Ga<sub>2</sub>Co<sub>4</sub>TaMg (space group P4/mmm), +1.5% uniaxial strain along [110]
functional: OFR2
magnetic moment: 0.17 μB per atom

BaPbSn2O6 (space group Amm2), -1% biaxial strain in the (001) plane
functional: r²SCAN
remark: doubtful
direction-averaged hole mass m<sub>h</sub> (harmonic mean): 1.277 m0

Al<sub>3</sub>CuCo<sub>4</sub> (space group R-3m)
functional: SevenNet-l3i5 (machine-learned potential)
G<sub>Hill</sub>: 83.29 GPa
VRH-averaged elastic modulus E: 219.1 GPa
C<sub>11</sub>: 347.5 GPa
C<sub>12</sub>: 146.2 GPa
C<sub>13</sub>: 109.3 GPa
C<sub>33</sub>: 355.5 GPa

Sn<sub>2</sub>Ti<sub>3</sub>S<sub>3</sub>Se<sub>7</sub> (space group P3m1)
functional: LDA
remark: doubtful: it includes the strain energy of another functional's geometry
formation energy from the elements: -0.90 eV/atom

Ga<sub>3</sub>Ni<sub>12</sub>Ir (space group P4/mmm)
functional: r²SCAN
DOS near E<sub>F</sub> (about ±0.4 eV): 0.808 states/eV per atom
spin polarisation near the Fermi level: -36.98 %
maximum spin magnetic moment on a single atom: 0.741 μ_B

MoCrV2 (space group P4/mmm), cell parameters taken from V2CrMn
functional: MS-B86bl
DOS near E<sub>F</sub> (about ±0.2 eV): 0.650 states/eV per atom
mean Fermi velocity ⟨v<sub>F</sub>⟩: 6.385 10⁵ m/s
maximum spin magnetic moment on a single atom: 0.000 μ_B

GaAu<sub>2</sub>CoSc<sub>4</sub> (space group R-3m)
functional: HSE
C<sub>33</sub>: 189.6 GPa
C<sub>44</sub>: 33.67 GPa
ν (Hill average): 0.338
longitudinal sound speed in the polycrystalline material: 4.477 km s⁻¹
transverse acoustic velocity v<sub>T</sub> in polycrystalline form: 2.216 km s⁻¹
Debye characteristic temperature from elastic data: 280.9 K

Ga4Al4P5As3 (space group Pmm2), at 4 GPa
functional: PBEsol+D3(BJ)
cell volume per atom: 20.0 A^3/atom

Al<sub>3</sub>GaSbPAs<sub>2</sub> (space group Imm2), Imm2 order with 100% unlike pairs
functional: PET-MAD-S 1.6+D3(BJ) (machine-learned potential)
G<sub>Hill</sub>: 38.52 GPa
VRH-averaged elastic modulus E: 96.79 GPa
highest zone-center phonon frequency of the computed cell: 387.4 cm⁻¹
total energy with respect to the Amm2-ordered phase: 11.81 meV/atom
ν (Hill average): 0.256
hardness (Vickers, empirical estimate): 5.817 GPa

Pr2HfN2S2 (space group I4/mmm)
functional: GGA-PBEsol
computed VBM–CBM gap: 0.00 eV

Ta5Nb3Mn4In4 (space group I4mm)
functional: LDA
DOS near E<sub>F</sub> (about ±0.4 eV): 0.703 states/eV per atom

Cu<sub>3</sub>AsSe<sub>4</sub> (space group I-42m)
functional: r²SCAN
DOS near E<sub>F</sub> (about ±0.2 eV): 0.255 states/eV per atom

Pt2Cu7 (space group Immm)
functional: optPBE-vdW
remark: doubtful: it includes the strain energy of another functional's geometry
formation energy from the elements: -0.01 eV/atom

Ta<sub>4</sub>BaO<sub>6</sub> (space group P4/mmm)
functional: GGA-PBEsol
formation energy from the elements: -2.56 eV/atom

Ti7W6O30 (space group P3)
functional: GGA-PBEsol
minimum optical phonon frequency ω<sub>min</sub> at the Γ point (imaginary modes negative): 43.37 cm⁻¹

kesterite copper zinc tin selenide
functional: GGA-PBEsol
cell volume per atom: 22.7 A^3/atom
observed: Cu2ZnSnSe4 (I-42m): volume = 22.93 Å³/atom (diffraction)

Co<sub>3</sub>Cr (space group I4/mmm), -0.5% biaxial strain in the (001) plane
functional: GGA-PBEsol
remark: doubtful
magnetic moment: 0.38 μB per atom

rutile magnesium difluoride, -3% biaxial strain in the (001) plane, other dimensions held
functional: GW (G0W0 from PBE)
computed direct band gap: 11.96 eV
observed: unstrained MgF2 (P42/mnm): band gap = 12.4 eV (reflectance)

Ba2GeS3 (space group C2/c)
functional: r²SCAN
remark: doubtful
direction-averaged hole mass m<sub>h</sub> (harmonic mean): 1.752 m0

Sn<sub>2</sub>CdPbSe<sub>4</sub> (space group Imma)
functional: optB88-vdW
computed VBM–CBM gap: 0.00 eV

Zr2W3Ni (space group C2), at 8 GPa
functional: HSEsol
cell volume per atom: 16.1 A^3/atom

Sn<sub>2</sub>TeS<sub>6</sub> (space group P-31m)
functional: MACE-MPA-0+D3(BJ) (machine-learned potential)
G<sub>Hill</sub>: 19.25 GPa
VRH-averaged elastic modulus E: 49.13 GPa
C<sub>11</sub>: 116.4 GPa
C<sub>12</sub>: 40.27 GPa
C<sub>13</sub>: 11.38 GPa
C<sub>33</sub>: 35.76 GPa

V<sub>4</sub>C<sub>2</sub>InSn (space group P-6m2)
functional: HSE
remark: doubtful: the average over energy may be far from the value at the Fermi level itself, and can even change the other way
DOS near E<sub>F</sub> (about ±0.2 eV): 0.487 states/eV per atom

Ga<sub>2</sub>SrP<sub>2</sub> (space group P6<sub>3</sub>/mmc)
functional: r²SCAN
cell volume per atom: 22.4 A^3/atom

FeMoV<sub>6</sub> (space group P4/mmm)
functional: r²SCAN
computed VBM–CBM gap: 0.00 eV

Co<sub>6</sub>NbTi (space group Fm-3m)
functional: r²SCAN
ν (Hill average): 0.265
longitudinal sound speed in the polycrystalline material: 6.918 km s⁻¹
transverse acoustic velocity v<sub>T</sub> in polycrystalline form: 3.913 km s⁻¹
Debye characteristic temperature from elastic data: 575.7 K

thallium hexachlorostannate (space group Fm-3m), -0.75% biaxial strain in the (001) plane
functional: HSE06@PBE
computed VBM–CBM gap: 3.37 eV

C<sub>8</sub>H<sub>6</sub>N<sub>2</sub>O<sub>2</sub>S<sub>4</sub> (space group P-1), at 3 GPa
functional: HSE06+D3
effective mass of electrons: 0.71 m0

NiPt<sub>2</sub>Ta (space group I4/mmm)
functional: r²SCAN
cell volume per atom: 14.5 A^3/atom

Al<sub>2</sub>Rh<sub>3</sub>Mo (space group P4/mmm), +1.5% uniaxial strain along [001]
functional: HSE
cell volume per atom: 13.5 A^3/atom

Sn4Zn2S3Se3 (space group C2/m), at 6 GPa
functional: GGA-PBEsol
cell volume per atom: 20.6 A^3/atom

AlGa<sub>2</sub>InP<sub>4</sub> (space group P-42m)
functional: r²SCAN
lattice constant a: 5.562 Å
lattice parameter c: 5.581 Å
mass per unit volume: 3.897 g/cm3
mean nearest-neighbor separation: 2.395 Å